First-principles data

With hybrid DFT (HSE06), we obtain for AuBSe2 (I-42d) a ρ of 8.061 g/cm^3, a mean nearest-neighbour (NN) spacing of 2.215 Å, a lattice parameter a of 5.616 Å, a cell parameter along the c axis of 9.554 Å and an avg. NN distance at the Au site (4 neighbors) of 2.596 Å. With DFT-PBEsol, we obtain for HfCoNiSi2 (Cccm) (+2.4% biaxial strain in the (001) plane, other dimensions held) a theoretical bandgap energy of 0.00 eV. With SevenNet-0 (machine-learned potential), we obtain for Rb2ZnF2I2 (I4/mmm) (remark: without LO-TO splitting) an ω_max(Γ) of 208 1/cm. With hybrid DFT (HSE06), we obtain for MgNbRuAl (F-43m) (remark: doubtful) a harmonic mean of the directional hole effective masses of 0.531 mₑ. With DFT-PBEsol, we obtain for Sc2Se2Te (Immm) (+1% biaxial strain in the (001) plane) a harmonic mean of the directional hole effective masses of 0.221 mₑ, an E_strained − E_unstrained of 1.940 meV per atom and an average in-plane stress (σxx + σyy)/2 (tensile > 0) of 1.185 GPa. Calculations on In5Ga2ScN8 (P3m1) with MACE-MPA-0 (machine-learned potential) yield an elastic stiffness c44 of 47.40 GPa, a Poisson's ratio (Hill) of 0.303, an aggregate compressional wave velocity VP of 5.629 km s⁻¹, an aggregate shear-wave velocity VS of 2.991 km s⁻¹ and a Debye temperature (elastic) of 405.1 K. Calculations on rutile CuF2 (P42/mnm) with PBEsol+U yield an atomic volume of 11.2 A^3/atom. Measurements on CuF2 (P21/c) find a volume of 11.45 Å³/atom (diffraction). Calculations on Pd8Sn3 (C2/m) with hybrid DFT (HSE06) yield a theoretical bandgap energy of 0.00 eV. Calculations on Cd4Mn6TeS3Se6 (Pm) (spins ferromagnetic) with DFT-PBEsol yield a ΔHf of -0.35 eV/atom. Calculations on WSi (P213) (+1.5% uniaxial strain along [111]) with PET-MAD-S 1.6 (machine-learned potential) yield an atomic volume of 14.3 A^3/atom. With PBE0, we obtain for Na3CrF6 (P-31c) a magnetic moment per atom of 0.30 Bohr magnetons per atom. Calculations on Dy2IrRu3Si4 (C222) with DFT-PBEsol yield a magnetic moment per atom of 0.95 Bohr magnetons per atom.